Computed values

formula & symmetry & system & experiment & theory & remark & result \\
\hline
Ti7FeCo5 & #8 & - & - & SevenNet-0 (machine-learned potential) & - & volume 13 Å³ per atom \\
SrYAuSe3(010) surface & #11 & thickness t = 8.2 Å & - & HSE06 hybrid DFT & - & calculated smallest direct gap 2.853 eV \\
BaSr2Zr2PbO9 & #156 & - & - & MACE-MPA-0 (machine-learned potential) & - & energy of formation -2.8 eV per atom \\
Zr3Ag3S8 & #166 & substitutional In on the Ag site (6-fold site), 1/6 substitution & - & DFT-LDA & - & density of states within about 0.4 eV of the Fermi level 0.116 states/eV per atom \\
La2PdCu3As4 & #115 & substitutional Y on the La site, 1/8 substitution & - & MACE-MPA-0 (machine-learned potential) & - & substitution energy 0.7 eV \\
Ni2Si(010) surface & #59 & thickness t = 9.4 Å & - & MACE-MPA-0 (machine-learned potential) & - & surface energy 2.1 J/m² \\
tetragonal perovskite KNbO3 & - & substitutional Ge on the Nb site, 1/8 substitution & - & r2SCAN meta-GGA & - & lattice constant a 3.963 Å; lattice constant c 4.020 Å; mean distance from the doped site to its 6 nearest neighbours 1.946 Å; change in volume per atom -2.756 % \\
GdNbO4 & P2/c & (001) surface, 10.6 Å film & - & DFT (PBEsol) & - & largest spin moment on one atom 6.883 μB \\
Hf4Pt4AlInSb2 & #82 & - & - & PET-OMat-S (machine-learned potential) & - & transverse speed of sound in a polycrystal 2.261 km/s; elastic Debye temperature 271.9 K \\
BaP2O4H4 & #68 & substitutional Cl on the O site, 1/16 substitution & - & HSE06+D3(BJ) & doubtful & calculated widest gap near the Fermi level 2.334 eV \\
HfRe2 & P63/mmc & - & - & PET-MAD-S 1.6 (machine-learned potential) & - & energy of formation -0.4 eV per atom \\
Ni5GaBi & #123 & neutral antisite Bi on the Ni sublattice (12-fold site), pure-element reservoirs, 28-atom supercell & - & PET-OMat-S (machine-learned potential) & - & defect formation energy 3.0 eV \\
Zr3Ir2PdAl3(10-10) surface & #189 & thickness t = 6.2 Å & - & HSE06 hybrid DFT & doubtful: it includes the strain energy of another functional's geometry & surface energy 2.3 J/m² \\
Sc5Bi3SbTe & #8 & - & - & GAM & doubtful: it includes the strain energy of another functional's geometry & energy of formation -0.3 eV per atom \\
Ti3NbCo2 & #123 & - & - & r2SCAN meta-GGA & - & density of states within about 0.4 eV of the Fermi level 1.018 states/eV per atom; shear modulus (Hill average) 52.98 GPa; Young's modulus (Hill average) 144.0 GPa; elastic constant C11 250.2 GPa; elastic constant C12 147.4 GPa; elastic constant C13 139.4 GPa \\
Si3C & #164 & neutral Si vacancy (next to 4 Si), calculated in a cell of 32 atoms & - & r2SCAN meta-GGA & - & mean outward shift of the defect site's first shell of neighbours -0.375 Å; largest shift of a host atom 0.452 Å \\
CdAt2 & #164 & isolated sheet, thickness of 3 layers & - & HSE06+D3 & - & calculated band gap 2.4 eV \\
Mg2InAl3O8 & C2/m & neutral Mg vacancy, 28-atom cell & - & r2SCAN meta-GGA & - & mean outward shift of the defect site's first shell of neighbours 0.161 Å; largest shift of a host atom 0.267 Å \\
CaGa2O4 & #227 & substitutional Na on the Ca site, 1/4 substitution & - & DFT-LDA & - & net spin moment of the cell 1 μB; largest spin moment on one atom 0.183 μB \\
palmierite-type Ba3V2O8 & - & - & band gap 3.57 eV (powder, UV-vis diffuse reflectance) & HSE06 hybrid DFT & - & calculated widest gap near the Fermi level 5.347 eV; calculated gap between filled and empty levels 5.347 eV \\
MgSc6SnN8 & #111 & substitutional C on the N site (next to 1 Mg and 3 Sc), 1/16 substitution & - & HSE06 hybrid DFT & - & calculated widest gap near the Fermi level 1.516 eV; calculated gap between filled and empty levels 1.516 eV; net spin moment of the cell 1 μB; largest spin moment on one atom 0.356 μB \\
Zr2Ni2Au(101) surface & #127 & thickness t = 10.4 Å & - & HSE06 hybrid DFT & - & work function 3.4 eV \\
monoclinic LaTaO4 & - & substitutional Sn on the Ta site, 1/4 substitution & - & r2SCAN meta-GGA & - & lattice constant a 7.693 Å; lattice constant b 5.581 Å; lattice constant c 7.841 Å; mean distance from the doped site to its 6 nearest neighbours 2.060 Å; change in volume per atom 0.818 % \\
Ni3Si2Ge2 & #8 & - & - & r2SCAN meta-GGA & - & volume 14 Å³ per atom \\
Ag2CuAl2(11-20) surface & #160 & thickness t = 5.7 Å & - & r2SCAN meta-GGA & - & density of states within about 0.2 eV of the Fermi level 0.208 states/eV per atom \\
Sc5As4S & I4/m & (110) surface, 12.0 Å film & - & DFT (PBEsol) & - & surface energy 1.2 J/m² \\
pyrite-type ZnO2 & - & substitutional Pd on the Zn site, 1/16 substitution & - & DFT (PBEsol) & - & net spin moment of the cell 2 μB; largest spin moment on one atom 1.150 μB \\
BaCuCrTeS2 & #11 & - & - & HSE06 hybrid DFT & doubtful & hole mass (harmonic mean over directions) 0.918 m_e \\
BaCu3O4 & #223 & - & BaCu3O4 (Cmmm): volume 14.97 Å³/atom (diffraction) & r2SCAN meta-GGA & - & volume 13 Å³ per atom \\
Sc6SnGeN & #216 & - & - & SCAN & doubtful: it includes the strain energy of another functional's geometry & energy of formation -0.9 eV per atom \\
CaMgP2Te3Se3 & #1 & - & - & r²SCAN+D3(BJ) & doubtful & hole mass (harmonic mean over directions) 0.987 m_e \\
NaHgPO4 & #63 & substitutional Si on the P site, 1/4 substitution & - & PET-OMat-S (machine-learned potential) & - & substitution energy 1.3 eV \\